{"compound": "Y6AlSn", "space_group": "P4/mmm", "method": "PBEsol", "remark": "without LO-TO splitting", "highest phonon wavenumber at q = 0 (without LO–TO splitting) [cm^-1]": 197}
{"compound": "NbTaSi2C4", "space_group": "P3m1", "system": "-2.4% uniaxial strain along [11-20]", "method": "PBEsol", "remark": "without LO-TO splitting", "highest phonon wavenumber at q = 0 (without LO–TO splitting) [cm^-1]": 738}
{"compound": "CdPbTe2", "space_group": "R-3m", "method": "r2SCAN", "remark": "without LO-TO splitting", "highest phonon wavenumber at q = 0 (without LO–TO splitting) [cm^-1]": 114}
{"compound": "SrSnS2", "space_group": "R-3m", "system": "on the lattice of SrPbS2", "method": "PBEsol", "remark": "without LO-TO splitting", "highest phonon wavenumber at q = 0 (without LO–TO splitting) [cm^-1]": 232}
{"compound": "LaAu5F8", "space_group": "I-4m2", "method": "r2SCAN", "remark": "without LO-TO splitting", "highest phonon wavenumber at q = 0 (without LO–TO splitting) [cm^-1]": 502}
{"compound": "Zr4AgGa", "space_group": "I422", "method": "PBEsol", "remark": "without LO-TO splitting", "highest phonon wavenumber at q = 0 (without LO–TO splitting) [cm^-1]": 269}
{"compound": "Sb2O3", "space_group": "P21/c", "system": "-3.6% biaxial strain in the (010) plane", "method": "r²SCAN+D3(BJ)", "remark": "doubtful: it relaxed to a cell whose proportions differ from the given one's by over 8%; without LO-TO splitting", "highest phonon wavenumber at q = 0 (without LO–TO splitting) [cm^-1]": 709, "lab value": "unstrained Sb2O3 (Pccn): highest zone-centre phonon = 683 cm⁻¹ (by Raman scattering)"}
{"compound": "In4As3Sb", "space_group": "R3m", "system": "-1.5% biaxial strain in the (0001) plane", "method": "N12", "remark": "without LO-TO splitting", "highest phonon wavenumber at q = 0 (without LO–TO splitting) [cm^-1]": 217}
{"compound": "NaLiAu2F8", "space_group": "C2/m", "system": "+3.6% biaxial strain in the (001) plane, other dimensions held", "method": "PBE0", "remark": "without LO-TO splitting", "highest phonon wavenumber at q = 0 (without LO–TO splitting) [cm^-1]": 606}
{"compound": "Sr3CaBr8", "space_group": "I4/mmm", "method": "HSE12s", "remark": "without LO-TO splitting", "highest phonon wavenumber at q = 0 (without LO–TO splitting) [cm^-1]": 153}
{"compound": "yuanjiangite (AuSn)", "system": "-0.5% uniaxial strain along [0001]", "method": "HSE12", "remark": "without LO-TO splitting", "highest phonon wavenumber at q = 0 (without LO–TO splitting) [cm^-1]": 160}
{"compound": "AuCdAlS3", "space_group": "Cm", "method": "r2SCAN", "remark": "without LO-TO splitting", "highest phonon wavenumber at q = 0 (without LO–TO splitting) [cm^-1]": 476}
{"compound": "K5CuSbAs", "space_group": "R3m", "method": "PET-MAD-S 1.6 (machine-learned potential)", "remark": "without LO-TO splitting", "highest phonon wavenumber at q = 0 (without LO–TO splitting) [cm^-1]": 261}
{"compound": "Cs2Ac2SeS3", "space_group": "Pm", "method": "PBEsol", "remark": "without LO-TO splitting", "highest phonon wavenumber at q = 0 (without LO–TO splitting) [cm^-1]": 227}
{"compound": "La3YO", "space_group": "Pm-3m", "system": "at 0.5 GPa", "method": "LDA", "remark": "without LO-TO splitting", "highest phonon wavenumber at q = 0 (without LO–TO splitting) [cm^-1]": 320}
{"compound": "Zn3CdGa2P2N8", "space_group": "P1", "method": "r2SCAN", "remark": "without LO-TO splitting", "highest phonon wavenumber at q = 0 (without LO–TO splitting) [cm^-1]": 947}
{"compound": "NbTiFe", "space_group": "Imma", "method": "MACE-MPA-0 (machine-learned potential)", "remark": "doubtful: it relaxed to a cell whose proportions differ from the given one's by over 8%; without LO-TO splitting", "highest phonon wavenumber at q = 0 (without LO–TO splitting) [cm^-1]": 310}
{"compound": "NiPtAl2", "space_group": "P4/mmm", "system": "on the lattice of RuPtAl2", "method": "r2SCAN", "remark": "without LO-TO splitting", "highest phonon wavenumber at q = 0 (without LO–TO splitting) [cm^-1]": 316}
{"compound": "FeN2", "space_group": "Pnnm", "method": "r2SCAN", "remark": "doubtful: it relaxed to a cell whose proportions differ from the given one's by over 8%; without LO-TO splitting", "highest phonon wavenumber at q = 0 (without LO–TO splitting) [cm^-1]": 1062}
{"compound": "Ir2In2B", "space_group": "Immm", "system": "at 1.5 GPa", "method": "r2SCAN", "remark": "without LO-TO splitting", "highest phonon wavenumber at q = 0 (without LO–TO splitting) [cm^-1]": 620}
{"compound": "27R-SiC", "method": "PBEsol", "remark": "without LO-TO splitting", "highest phonon wavenumber at q = 0 (without LO–TO splitting) [cm^-1]": 940, "lab value": "SiC (3C (zinc blende), F-43m): highest zone-centre phonon = 797.5 cm⁻¹ (292 K, FTIR reflectance)"}
{"compound": "Ti3VC2", "space_group": "R-3m", "method": "PBEsol", "remark": "without LO-TO splitting", "highest phonon wavenumber at q = 0 (without LO–TO splitting) [cm^-1]": 697}
{"compound": "CaBeF4", "space_group": "I41/a", "system": "+5.4% shear strain between [110] and [001]", "method": "PBEsol", "remark": "without LO-TO splitting", "highest phonon wavenumber at q = 0 (without LO–TO splitting) [cm^-1]": 773}
{"compound": "CdGa2O4", "space_group": "P-42m", "method": "GFN1-xTB (tight binding)", "remark": "without LO-TO splitting", "highest phonon wavenumber at q = 0 (without LO–TO splitting) [cm^-1]": 542}
{"compound": "HfTi3Ge2", "space_group": "I4mm", "method": "r2SCAN", "remark": "without LO-TO splitting", "highest phonon wavenumber at q = 0 (without LO–TO splitting) [cm^-1]": 333}
{"compound": "CsNbTeO6", "space_group": "P312", "method": "PBEsol", "remark": "without LO-TO splitting", "highest phonon wavenumber at q = 0 (without LO–TO splitting) [cm^-1]": 701}
{"compound": "WC-type TaC", "method": "r2SCAN", "remark": "without LO-TO splitting", "highest phonon wavenumber at q = 0 (without LO–TO splitting) [cm^-1]": 502}
{"compound": "Co2Zn2Si", "space_group": "P-3m1", "method": "PBEsol", "remark": "without LO-TO splitting", "highest phonon wavenumber at q = 0 (without LO–TO splitting) [cm^-1]": 404}
{"compound": "La4Se3SAt4", "space_group": "Cm", "method": "r²SCAN+D3(BJ)", "remark": "without LO-TO splitting", "highest phonon wavenumber at q = 0 (without LO–TO splitting) [cm^-1]": 240}
{"compound": "BaScAu2Ga2", "space_group": "P-3m1", "method": "PBEsol", "remark": "without LO-TO splitting", "highest phonon wavenumber at q = 0 (without LO–TO splitting) [cm^-1]": 216}
{"compound": "SrZrPd2", "space_group": "P4/mmm", "method": "rev-vdW-DF2", "remark": "without LO-TO splitting", "highest phonon wavenumber at q = 0 (without LO–TO splitting) [cm^-1]": 178}
{"compound": "CsZnGaF6", "space_group": "P312", "method": "PBEsol", "remark": "without LO-TO splitting", "highest phonon wavenumber at q = 0 (without LO–TO splitting) [cm^-1]": 500}